Within PBE, the manganese iridium phosphide Mn3IrP in P-4m2 is found to have a density of 8.043 g/cm³, a mean distance to the nearest neighbour of 2.337 Å, a lattice constant a of 3.939 Å, a lattice constant c of 5.164 Å and a mean distance from the P site to its 6 nearest neighbours of 2.344 Å. CoPtB2 in Amm2 was studied in PBE, where its density equals 12.21 g/cm³, its mean distance to the nearest neighbour equals 2.003 Å, its lattice constant a equals 3.136 Å, its lattice constant b equals 3.186 Å, its lattice constant c equals 7.503 Å and its mean distance from the Pt site to its 7 nearest neighbours equals 2.288 Å. ordered Hf0.25Zr0.5Ti0.25S2 in P-4m2 was studied in PBE, where its density equals 4.574 g/cm³, its mean distance to the nearest neighbour equals 2.517 Å, its lattice constant a equals 4.360 Å, its lattice constant c equals 12.70 Å and its mean distance from the S site to its 2 nearest neighbours equals 2.517 Å. Within PBE, α-manganese(II) telluride is found to have a density of 6.359 g/cm³. Experiment gives it a density of 6 g/cm³ (hexagonal, 298 K). Within PBE, intermetallic MnAu4 in I4/m is found to have a density of 16.20 g/cm³, a mean distance to the nearest neighbour of 2.861 Å, a lattice constant a of 6.560 Å, a lattice constant c of 4.016 Å and a mean distance from the Mn site to its 12 nearest neighbours of 2.891 Å. Measurements on it find a density of 16.7 g/cm³ (ordered tetragonal) and a = 6.45, c = 4.03 Å (D1a). Within PBEsol, rock-salt ZrN in Fm-3m (+1% biaxial strain in the (001) plane) is found to have a density of 7.293 g/cm³, a mean distance to the nearest neighbour of 2.268 Å, a shortest distance from N to its first shell of neighbours of 2.268 Å, a longest distance from N to its first shell of neighbours of 2.298 Å and a strain normal to the (001) plane of -0.357 %. As measured, unstrained ZrN (fcc, Fm-3m) has a density of 7.35 g/cm³. the cadmium zinc fluoride Cd2ZnF6 in Immm was studied in PBEsol, where its density equals 6.174 g/cm³, its mean distance to the nearest neighbour equals 2.207 Å, its lattice constant a equals 3.760 Å, its lattice constant b equals 5.269 Å, its lattice constant c equals 10.97 Å and its mean distance from the Cd site to its 8 nearest neighbours equals 2.313 Å. MoNa2O6Si in R-3 was studied in PBEsol, where its density equals 4.460 g/cm³, its mean distance to the nearest neighbour equals 1.925 Å, its lattice constant a equals 5.192 Å, its lattice constant c equals 12.73 Å and its mean distance from the Si site to its 3 nearest neighbours equals 1.781 Å. intermetallic CoAg in R-3m was studied in PBE, where its density equals 9.504 g/cm³, its mean distance to the nearest neighbour equals 2.716 Å, its lattice constant a equals 2.716 Å, its lattice constant c equals 13.69 Å and its mean distance from the Ag site to its 12 nearest neighbours equals 2.742 Å. Zn2SSe in Cm was studied in r²SCAN, where its density equals 4.754 g/cm³, its mean distance to the nearest neighbour equals 2.367 Å, its lattice constant a equals 14.48 Å, its lattice constant b equals 3.903 Å, its lattice constant c equals 6.756 Å and its β of the conventional cell equals 117.8 °. Within PBE+D3(BJ), the gold indium fluoride AuInF4 in Cmmm is found to have a density of 6.167 g/cm³, a mean distance to the nearest neighbour of 2.154 Å, a lattice constant a of 7.679 Å, a lattice constant b of 8.126 Å, a lattice constant c of 3.347 Å and a mean distance from the In site to its 6 nearest neighbours of 2.120 Å. CoCuAl4 in P4/mmm was studied in r²SCAN, where its density equals 4.181 g/cm³, its mean distance to the nearest neighbour equals 2.446 Å, its lattice constant a equals 4.135 Å, its lattice constant c equals 5.350 Å and its mean distance from the Co site to its 10 nearest neighbours equals 2.484 Å. ordered YSc0.75Al0.25N2 in P2/m was studied in PBEsol, where its density equals 5.268 g/cm³, its mean distance to the nearest neighbour equals 2.276 Å, its lattice constant a equals 5.669 Å, its lattice constant b equals 3.272 Å, its lattice constant c equals 10.85 Å and its β of the conventional cell equals 99.50 °. Bi4GeTe7 in P-3m1 was studied in rev-vdW-DF2, where its density equals 7.493 g/cm³, its mean distance to the nearest neighbour equals 3.081 Å, its lattice constant a equals 4.389 Å, its lattice constant c equals 23.94 Å and its mean distance from the Bi site to its 6 nearest neighbours equals 3.174 Å. Experimentally, it has a density of 7.61 g/cm³ (hexagonal) and a = 4.36 Å (GeSb4Te7 type, trigonal). the calcium strontium niobium oxide Ca3SrNb2O9 in P-3m1 was studied in PBEsol, where its density equals 4.006 g/cm³, its mean distance to the nearest neighbour equals 2.078 Å, its lattice constant a equals 5.635 Å, its lattice constant c equals 8.102 Å and its mean distance from the Ca site to its first shell of neighbours equals 2.734 Å. Within r²SCAN, NaRb3H4 in Fmm2 is found to have a density of 2.423 g/cm³, a mean distance to the nearest neighbour of 2.588 Å, a lattice constant a of 8.258 Å, a lattice constant b of 11.30 Å and a lattice constant c of 16.65 Å. Within PBEsol, RbH2PO3Te in Cm is found to have a density of 3.518 g/cm³, a mean distance to the nearest neighbour of 1.583 Å, a lattice constant a of 6.733 Å, a lattice constant b of 6.459 Å, a lattice constant c of 6.634 Å and a β of the conventional cell of 105.8 °. Co3Al in Pm-3m was studied in PBEsol, where its density equals 7.714 g/cm³, its mean distance to the nearest neighbour equals 2.494 Å, its lattice constant a equals 3.527 Å and its mean distance from the Co site to its 12 nearest neighbours equals 2.494 Å. the lead germanide PbGe3 in P6_3mc was studied in PBE, where its density equals 6.204 g/cm³, its mean distance to the nearest neighbour equals 2.564 Å, its lattice constant a equals 4.294 Å, its lattice constant c equals 14.25 Å and its mean distance from the Pb site to its 4 nearest neighbours equals 2.730 Å. Within PBEsol, Sr4RhSbO8 in C2/m is found to have a density of 5.916 g/cm³, a mean distance to the nearest neighbour of 2.118 Å, a lattice constant a of 13.08 Å, a lattice constant b of 4.003 Å, a lattice constant c of 7.915 Å and a β of the conventional cell of 107.8 °. the yttrium scandium indium nitride YSc2In2N5 in Cm was studied in PBEsol, where its density equals 6.425 g/cm³ and its mean distance to the nearest neighbour equals 2.251 Å. Within rev-vdW-DF2, GeO4Zn3 in Cm is found to have a density of 5.274 g/cm³, a mean distance to the nearest neighbour of 1.942 Å, a lattice constant a of 5.616 Å, a lattice constant b of 5.475 Å, a lattice constant c of 6.984 Å and a β of the conventional cell of 102.7 °. CNNbTi in P4/mmm was studied in r²SCAN, where its density equals 6.636 g/cm³, its mean distance to the nearest neighbour equals 2.182 Å, its lattice constant a equals 3.086 Å, its lattice constant c equals 4.381 Å and its mean distance from the Ti site to its 6 nearest neighbours equals 2.185 Å. simple cubic antimony was studied in PBE, where its density equals 6.777 g/cm³, its mean distance to the nearest neighbour equals 3.102 Å, its lattice constant a equals 3.102 Å and its mean distance from the Sb site to its 6 nearest neighbours equals 3.102 Å. In experiments on it, a = 3.16 Å (diffraction). In experiments on Sb (hexagonal, R-3m), the density is 6.684 g/cm³ (298 K). In6N8SiZn in P3m1 was studied in PBE, where its density equals 6.412 g/cm³, its mean distance to the nearest neighbour equals 1.991 Å, its lattice constant a equals 6.919 Å, its lattice constant c equals 5.588 Å and its mean distance from the Si site to its 4 nearest neighbours equals 1.803 Å. Within PBE, the lanthanum lutetium aluminum oxide LaLuAl2O6 in P-3m1 is found to have a density of 6.079 g/cm³, a mean distance to the nearest neighbour of 1.956 Å and a lattice constant a of 3.574 Å. Within PBEsol, fcc nickel is found to have a density of 9.383 g/cm³, a mean distance to the nearest neighbour of 2.449 Å, a lattice constant a of 3.463 Å and a mean distance from the Ni site to its 12 nearest neighbours of 2.449 Å. Measurements on Ni (Fm-3m) find a density of 8.9 g/cm³ (cubic, 293 K) and a = 3.52 Å. the thallium copper oxide TlCuO in Cmme was studied in PBE, where its density equals 7.503 g/cm³, its mean distance to the nearest neighbour equals 2.080 Å, its lattice constant a equals 6.561 Å, its lattice constant b equals 8.774 Å and its lattice constant c equals 4.366 Å. Within PBE, zincblende zinc sulphide is found to have a density of 4.012 g/cm³, a mean distance to the nearest neighbour of 2.357 Å, a lattice constant a of 5.444 Å and a mean distance from the S site to its 4 nearest neighbours of 2.357 Å. In experiments on it, the density is 4.079 g/cm³ (cubic, single crystal, 302 K) and a = 5.409 Å (zincblende, pure end member of linear composition fit). ordered SrHf0.5Zr0.5O3 in Amm2 was studied in PBEsol, where its density equals 6.430 g/cm³, its mean distance to the nearest neighbour equals 2.158 Å, its lattice constant a equals 8.222 Å, its lattice constant b equals 5.810 Å, its lattice constant c equals 5.848 Å and its mean distance from the Zr site to its 4 nearest neighbours equals 2.050 Å. A15 trichromium silicide (biaxial ε∥ = -2%, (110) plane) was studied in r²SCAN, where its density equals 7.017 g/cm³, its mean distance to the nearest neighbour equals 2.276 Å, its shortest distance from Cr to its first shell of neighbours equals 2.192 Å, its longest distance from Cr to its first shell of neighbours equals 2.758 Å and its strain normal to the (110) plane equals 1.402 %. In experiments on unstrained Cr3Si (Pm-3n), the density is 6.45 g/cm³. chalcopyrite silver indium telluride was studied in PBE, where its density equals 5.665 g/cm³, its mean distance to the nearest neighbour equals 2.823 Å, its lattice constant a equals 6.566 Å, its lattice constant c equals 13.00 Å and its mean distance from the Ag site to its 4 nearest neighbours equals 2.812 Å. When it is measured, the density is 6.12 g/cm³ (chalcopyrite, X-ray) and a = 6.4 Å (chalcopyrite, X-ray diffraction).